Calculated properties

Calculations on L12 Fe3Ga (Pm-3m) (+2% biaxial strain in the (001) plane) with LAK yield a N(E) within ~0.2 eV of E_F of 0.611 states/eV per atom, an average v_F of 3.794 10⁵ m/s, an electron spin polarization in an energy window around E_F of -46.02 %, a largest single-site spin moment (m_max) of 2.848 Bohr magnetons, a strain energy of -0.394 meV/atom and a mean in-plane normal stress in the tension-positive convention of -0.436 GPa. Experiment gives unstrained Fe3Ga (Fm-3m) an ordered moment of 1.5 μB (for Fe, 298 K, site A).
Calculations on NbTiSi (P6̄2m) with BLYP yield a N(E) within ~0.2 eV of E_F of 0.897 states/eV per atom.
Calculations on HgSnSe (Cmme) (at 3 GPa) with HSE06 yield a N(E) within ~0.2 eV of E_F of 0.105 states/eV per atom.
With HSE06, we obtain for La2AlSn (Amm2) a N(E) within ~0.2 eV of E_F of 0.794 states/eV per atom, an average v_F of 2.883 10⁵ m/s, a VRH shear modulus G of 32.35 GPa, a Hill-averaged Young's modulus of 81.26 GPa, a Poisson's ratio (Hill) of 0.256 and a polycrystalline P-wave velocity of 4.164 km s⁻¹.
With TPSS, we obtain for Nb4V2Mo3 (P-3m1) a N(E) within ~0.2 eV of E_F of 1.002 states/eV per atom.
With WC, we obtain for Ta3NbRh4In2 (Amm2) a N(E) within ~0.2 eV of E_F of 0.762 states/eV per atom.
Calculations on cubic CaFeO₃ with rSCAN yield a N(E) within ~0.2 eV of E_F of 0.181 states/eV per atom, an electron spin polarization in an energy window around E_F of -14.49 % and a largest single-site spin moment (m_max) of 3.132 Bohr magnetons. Experimentally, CaFeO3 (Pnma) has an ordered moment of 3.5 μB (for Fe, the larger of two Fe moments, in a spiral model, at 15 K, by neutron diffraction, on a powder).
With vdW-DF-C09, we obtain for TiNi5P (P4/mmm) a N(E) within ~0.2 eV of E_F of 0.523 states/eV per atom.
Calculations on TiTaNbAl5 (P4/mmm) with r²SCAN+SOC yield a N(E) within ~0.2 eV of E_F of 0.314 states/eV per atom.
Calculations on Cd₄LaY (F4̄3m) (on the lattice of Mg4LaY) with HSE03 yield a N(E) within ~0.2 eV of E_F of 0.720 states/eV per atom.
Calculations on TiMoSi (P6̄2m) with HSE06 (remark: doubtful: the average over energy may be far from the value at the Fermi level itself, and can even change the other way) yield a N(E) within ~0.2 eV of E_F of 0.541 states/eV per atom.
Calculations on Ti₂Rh (I4/mmm) (-3% uniaxial strain along [001], other dimensions held) with mBEEF yield a N(E) within ~0.2 eV of E_F of 0.414 states/eV per atom, an average v_F of 4.355 10⁵ m/s, a strain energy of 14.97 meV/atom and a longitudinal stress in uniaxial tension (+) or compression (−) of -8.691 GPa.
With vdW-DF, we obtain for ZrV₂S₃Se₃ (P3m1) a N(E) within ~0.2 eV of E_F of 0.503 states/eV per atom, an electron spin polarization in an energy window around E_F of 75.79 % and a largest single-site spin moment (m_max) of 1.301 Bohr magnetons.
With WC, we obtain for Y2PtN2 (I4/mmm) a N(E) within ~0.2 eV of E_F of 0.140 states/eV per atom.
Calculations on IrSb (P6₃/mmc) (+2.4% uniaxial strain along [1-100]) with HSE06 yield a N(E) within ~0.2 eV of E_F of 0.355 states/eV per atom, an average v_F of 9.802 10⁵ m/s, a strain energy of 6.593 meV/atom and a longitudinal stress in uniaxial tension (+) or compression (−) of 4.189 GPa.
With TPSS, we obtain for NbPd₂Sn (Fm3̄m) a N(E) within ~0.2 eV of E_F of 0.696 states/eV per atom and an average v_F of 3.893 10⁵ m/s.